formula & space group & theory & V/N [Å^3/atom] & observed \\
\hline
CaLaAl3O7 & Cmm2 & r2SCAN & 13.1 & - \\
CeCsSTe & P$\bar{6}$m2 & r2SCAN+rVV10 & 36.2 & - \\
AlRu$_{2}$Sc$_{8}$ & Imm2 & r2SCAN & 20.9 & - \\
Ge$_{2}$O$_{7}$PuYb & C2 & r2SCAN+U & 14.3 & - \\
Li6OsO6 & R-3 & r2SCAN & 9.3 & - \\
Cu$_{2}$O$_{4}$Tl$_{3}$ & C2/c & r2SCAN+U & 17.3 & - \\
Ga$_{4}$RhRu$_{2}$Sc & R$\bar{3}$m & r2SCAN & 14.5 & - \\
F$_{6}$Rb$_{2}$Zn & Fm$\bar{3}$m & r2SCAN & 16.9 & - \\
Au$_{2}$CaGa$_{5}$ & C2/m & r2SCAN & 19.2 & - \\
C$_{16}$H$_{18}$Cl$_{2}$N$_{2}$O$_{10}$Pd & P$\bar{1}$ & r2SCAN+rVV10 & 10.2 & - \\
Mg2ZnBi2 & P3m1 & r2SCAN+rVV10 & 26.1 & - \\
F$_{12}$Ga$_{3}$Rb$_{2}$Tl & R$\bar{3}$m & r2SCAN & 15.7 & - \\
Ba$_{2}$CaPt$_{4}$Zn$_{3}$ & P$\bar{4}$m2 & r2SCAN & 22.1 & - \\
As$_{2}$Ba$_{6}$NPt & P2$_{1}$/c & r2SCAN+rVV10 & 34.2 & - \\
Al$_{7}$Ca$_{3}$Cu$_{2}$ & R$\bar{3}$m & r2SCAN & 19.1 & - \\
Cu$_{2}$GaS$_{4}$Tl & I$\bar{4}$2m & r2SCAN & 20.4 & - \\
ordered ZrAsSe$_{0.5}$S$_{0.5}$ & Imm2 & r2SCAN & 20.0 & - \\
C$_{17}$H$_{14}$CuN$_{3}$S & P$\bar{1}$ & r2SCAN+rVV10 & 9.7 & - \\
N$_{5}$Pr$_{4}$Sm & I4 & r2SCAN & 17.4 & - \\
Ce$_{4}$O$_{4}$Se$_{3}$ & C2/m & r2SCAN & 20.1 & Ce4O4Se3 (Amm2): volume = 20.32 Å³/atom (293 K, diffraction) \\
CsGeSSe$_{2}$Tl & P$\bar{1}$ & r2SCAN+rVV10 & 32.1 & - \\
C$_{5}$H$_{4}$NO$_{3}$PSn & P2$_{1}$/c & r2SCAN+rVV10 & 12.3 & volume = 12.43 Å³/atom (110 K, diffraction) \\
KCuPuSeS2 & P21/m & r2SCAN+rVV10 & 25.1 & - \\
AsCr$_{2}$O$_{6}$Tc & P1 & r2SCAN+U & 11.4 & - \\
Zr5PdSb3 & P63/mcm & r2SCAN & 21.2 & - \\
TlMgRuF6 & Cm & r2SCAN & 15.5 & - \\
Co3Ga2 & P4/mmm & r2SCAN & 11.6 & - \\
Rb2SrBr4 & Pbam & r2SCAN+rVV10 & 38.4 & - \\
Cl$_{4}$CoSr & I4$_{1}$/a & r2SCAN+U+rVV10 & 25.0 & - \\
LaNi$_{5}$Zn$_{7}$ & Imm2 & r2SCAN & 13.9 & - \\
AsLaOPt & P4/nmm & r2SCAN & 18.8 & - \\
PdSe$_{4}$V & Cm & r2SCAN+rVV10 & 21.3 & - \\